At the r²SCAN level, GaNi2Co (space group P4/mmm, No. 123) shows a net magnetic moment μ of 0.5 μB per atom.
According to HSEsol, TaSn2MnO8 (space group Immm, No. 71) has a net magnetic moment μ of 0.3 μB per atom.
According to AM05, Al2Pt4MnCr (space group P4mm, No. 99) has a net magnetic moment μ of 0.0 μB per atom.
According to r²SCAN, InPt2U (space group I4/mmm, No. 139) (ε_biax = +3% in the (001) plane, all other strains zero) has a net magnetic moment μ of 0.0 μB per atom.
According to LDA, cubic BaFeO3 (space group Pm-3m) (+1.2% uniaxial strain along [111]) has a net magnetic moment μ of 0.7 μB per atom. As measured, unstrained BaFeO3 (cubic perovskite, Pm-3m) has a saturation moment per atom of 0.7 μB (powder, in a saturating field, magnetisation).
At the HSE06 level, CuAuPt4Co2 (space group P4mm, No. 99) (-3% biaxial strain parallel to (110)) shows a net magnetic moment μ of 0.7 μB per atom.
According to PBEsol, Zn2Cu4MnMg (space group P4/mmm, No. 123) (+1.5% biaxial strain parallel to (100)) has a net magnetic moment μ of 0.0 μB per atom.
According to r²SCAN, MnNiSb2O8 (space group Cmmm, No. 65) has a net magnetic moment μ of 0.4 μB per atom.